With CHGNet 0.3.0 (machine-learned potential), we obtain for CoAgAl (P3m1, no. 156) ((0001) in-plane biaxial strain of +0.8%) a strain-induced change in total energy of 1.185 meV atom⁻¹ and an avg. in-plane stress (+ = tension) of 1.718 GPa.
With PBE, we obtain for NaCl-type YP (remark: without LO-TO splitting) an ω_max(Γ) of 239 cm⁻¹.
Calculations on BaCaTi2O6 (P4/mmm) with PBEsol yield a computed energy gap of 1.8 eV.
With LDA, we obtain for Sc₅InN₆ (Cmmm, no. 65) a computed lowest direct bandgap of 0.355 eV.
Calculations on LiSbSe₂ (R3̄m, no. 166) with r2SCAN yield a computed energy gap of 0.9 eV.
Calculations on Bi₂O₂Te (I4/mmm, no. 139) with WC yield an average DOS within approximately ±0.2 eV of the Fermi level of 0.043 states/eV per atom.
Calculations on GdYPt2Pb2 (R3m) with PBEsol yield a mass density of 11.74 g/cc, an average nearest-neighbour interatomic distance of 2.880 Å, a unit cell dimension a of 4.724 Å, a c-axis length of 23.08 Å and an average Pb-site bond length (4 nearest neighbors) of 2.890 Å.
Calculations on Ga3P2Sb (P2/m) with MACE-MPA-0 (machine-learned potential) yield an E_f of 0.0 eV/atom.
With MACE-MPA-0 (machine-learned potential), we obtain for LuY₂N₃ (P3̄m1, no. 164) an incompressibility of 160 GPa.
Calculations on ScLuIn₂O₆ (P3̄m1, no. 164) with MACE-MPA-0 (machine-learned potential) yield a G_VRH of 56.11 GPa, a Young's modulus (Voigt–Reuss–Hill average) of 150.1 GPa, an elastic stiffness c11 of 236.6 GPa, an elastic stiffness c12 of 149.4 GPa, an elastic stiffness c13 of 101.7 GPa and an elastic stiffness c33 of 215.3 GPa.
Calculations on L12 PdFe₃ with LDA yield a net magnetic moment μ of 2.0 Bohr magnetons per atom.
With PBEsol, we obtain for YTaO₄ (Cmmm, no. 65) (remark: doubtful) an electron effective mass of 0.85 m₀.
With rev-vdW-DF2, we obtain for WOTe (P6̄m2, no. 187) (remark: doubtful: differences from other cells or methods may come from unequal k-meshes, smearings or other settings) a lowest zone-centre optic mode frequency (negative when imaginary) of 13.66 cm⁻¹.
Calculations on SnGe₂N₄ (P2₁/m, no. 11) ((100) in-plane biaxial strain of -1.5%) with r2SCAN yield an average volume per atom of 14 A^3/atom.
With r2SCAN, we obtain for Ag₃PTe₄ (I4̄2m, no. 121) a mass density of 5.878 g/cc, an average nearest-neighbour interatomic distance of 2.612 Å, a unit cell dimension a of 6.354 Å, a c-axis length of 12.11 Å and an average Ag-site bond length (4 nearest neighbors) of 2.781 Å.
Calculations on TmCo₃As₃ (Pnma, no. 62) with PBE yield a unit cell dimension a of 11.52 Å, a unit-cell parameter b of 3.900 Å and a c-axis length of 10.15 Å.
With PBE+D3(BJ), we obtain for wurtzite InSb (P6₃mc, no. 186) (+1% biaxial strain in (112̄0), no Poisson relaxation) a strain-induced change in total energy of 1.927 meV atom⁻¹ and an avg. in-plane stress (+ = tension) of 0.923 GPa.
Calculations on FeNiTi₂O₆ (R3, no. 146) with PET-OMat-S (machine-learned potential) yield an average volume per atom of 11 A^3/atom.
With LDA, we obtain for KAuSeO₆ (P312, no. 149) (remark: doubtful) an electron effective mass of 2.85 m₀.
With PBEsol, we obtain for a sheet of BiSbS3 (remark: without LO-TO splitting) an ω_max(Γ) of 276 cm⁻¹.
With PBEsol, we obtain for Ge3SiO8 (R-3) (-3% biaxial strain in the (10-10) plane, other dimensions held) a computed energy gap of 2.5 eV.
With r2SCAN, we obtain for RuWO₅ (Amm2, no. 38) an average volume per atom of 13 A^3/atom.
With PBEsol, we obtain for ordered Hf₀.₅Zr₀.₅N (P4/mmm, no. 123) an average volume per atom of 12 A^3/atom.
With PBEsol, we obtain for K₃TaO₈ (I4̄2m, no. 121) (remark: doubtful) a reciprocal of the direction-averaged inverse hole effective mass of 3.646 m₀.
Calculations on BaCu (P6₃/mmc, no. 194) ((112̄0) in-plane biaxial strain of +3.6%) with PBE yield a strain along the (112̄0) plane normal of -1.559 %.
With GW (G0W0 from PBE), we obtain for rock-salt RbBr (Fm-3m) (at 4 GPa) a computed lowest direct bandgap of 7.098 eV. When RbBr (rock salt, Fm-3m) at ambient pressure is measured, the band gap is 7.2 eV (mostly low-temperature values).
With optB88-vdW, we obtain for WO₂ (P6₃/mmc, no. 194) an average volume per atom of 12 A^3/atom. Experiment gives WO2 (P21/c) a volume of 11.09 Å³/atom (diffraction).
Calculations on TaMo (Pm3̄m, no. 221) with PBE (remark: without LO-TO splitting) yield an ω_max(Γ) of 219 cm⁻¹.
With AM05, we obtain for AlNi (R3̄m, no. 166) an average DOS within approximately ±0.2 eV of the Fermi level of 0.406 states/eV per atom and an average vF of 6.223 10⁵ m/s.
With PBEsol, we obtain for Ni₄In₃Si₃ (Pm, no. 6) an average DOS within approximately ±0.2 eV of the Fermi level of 0.436 states/eV per atom.
With LDA, we obtain for LuIn₃ (Pm3̄m, no. 221) an E_f of -0.4 eV/atom.
With PET-OMAD-S (machine-learned potential), we obtain for HgCdSTe (P3m1) (+0.75% uniaxial strain along [11-20]) a strain-induced change in total energy of 0.166 meV atom⁻¹ and an applied uniaxial stress (σ > 0 for tension) of 0.263 GPa.